Calculated properties

* KCdCl₃ (space group R3̄, No. 148): r2SCAN+rVV10 formation enthalpy -1.77 eV/atom [expt.: KCdCl3 (Pnma): formation enthalpy -844.7 kJ/mol (298 K, quoted from Glushko's handbook)]
* FeNiPd (space group Imm2): r2SCAN meta-GGA volumetric mass density 9.66 g/cm^3, energy relative to the most stable decomposition products 47 meV per atom, E_coh per atom 4.57 eV/atom, electronic DOS g(EF) 0.45 per eV per atom
* Ca3Al2Ge3 (space group Cmcm): DFT-LDA net magnetization 0.00 Bohr magnetons per atom
* La₃Eu₂Pb₃ (space group P6₃/mcm, No. 193): r2SCAN meta-GGA net magnetization 0.12 Bohr magnetons per atom